Simulation summary

Calculations on orthorhombic beryllium silicon nitride (space group Pna2_1, #33) ((010) plane strained biaxially by -1.5%) with DD-r2SCANH yield a calculated energy gap of 7.44 eV.
Calculations on manganese aluminum boride MAB phase with GGA-PBEsol yield a unit-cell parameter a of 2.870 angstrom, a unit cell dimension b of 11.00 angstrom, a cell length c of 2.798 angstrom, a density ρ of 5.960 g/cm3, a nearest-neighbor distance averaged over all atoms of 1.991 angstrom and a minimum first-shell coordination distance d_min of Mn of 2.111 angstrom. Experiment gives Mn2AlB2 (Cmmm) a = 2.922, b = 11.072, c = 2.897 Å (powder XRD, on the paper's own axes).
Calculations on AlBiTe (space group Pnma, #62) with GGA-PBEsol yield a calculated smallest direct gap of 0.798 eV.
Calculations on Ca2TeF2 (space group P-3m1, #164) ((11-20) plane strained biaxially by -1%) with DD-r2SCANH yield a calculated smallest direct gap of 3.307 eV.
With N12, we obtain for Pt4GeS4Se (space group R3m, #160) a mean density of states in a window of roughly ±0.2 eV centred on E_F of 0.497 states/eV per atom.
Calculations on Ag2HgGeSe2Te2 (space group C2, #5) with PET-OMAD-S (machine-learned potential) yield a volume of 28.5 Å³ per atom.
With HSE, we obtain for CoSc2O (space group R-3m, #166) a volume of 13.5 Å³ per atom.
With HSE, we obtain for SnHf2S2Se4 (space group P3m1, #156) a calculated energy gap of 1.08 eV.
With r2SCAN+D3(BJ), we obtain for ordered Si0.5Ge0.5SbSe3 (space group R-3, #148) (ordered, space group R-3, 0% unlike pairs) a ΔE relative to the R3 configuration of 2.374 meV atom⁻¹.
Calculations on Ti3Ni13 (space group P-6m2, #187) with MACE-MPA-0 (machine-learned potential) yield a c44 of 67.92 GPa, a Poisson's ratio (Hill) of 0.308, a longitudinal sound speed in the polycrystalline material of 5.980 km s⁻¹, a polycrystalline shear wave velocity of 3.151 km s⁻¹ and a Debye temperature (elastic) of 463.9 K.
Calculations on ordered InAs0.2Sb0.8 (space group Cmmm, #65) with GGA-PBEsol yield a formation enthalpy of 0.08 eV/atom.
Calculations on zinc aluminum telluride (space group P-42m, #111) with DFT-LDA yield a calculated energy gap of 1.39 eV.
Calculations on Co3AuN (space group P-4m2, #115) with PBEsol+SOC (remark: not the ground state; doubtful: the average over energy may be far from the value at the Fermi level itself, and can even change the other way) yield a mean density of states in a window of roughly ±0.4 eV centred on E_F of 1.555 states/eV per atom.
Calculations on HfV3Pb2C2 (space group P3m1, #156) with MS1 yield a mean density of states in a window of roughly ±0.2 eV centred on E_F of 0.513 states/eV per atom.
Calculations on chalcopyrite silver aluminium sulfide ((100) plane strained biaxially by +2%) with AM05 yield an elastic strain energy of 3.460 meV atom⁻¹ and a ⟨σ_∥⟩ (tension positive) of 1.358 GPa.
With HSE, we obtain for Rh5Ni3 (space group I-4m2, #119) a mean density of states in a window of roughly ±0.2 eV centred on E_F of 0.575 states/eV per atom, a spin polarization near E_F of -12.32 % and a largest local magnetic moment (spin contribution) of 1.137 μ_B.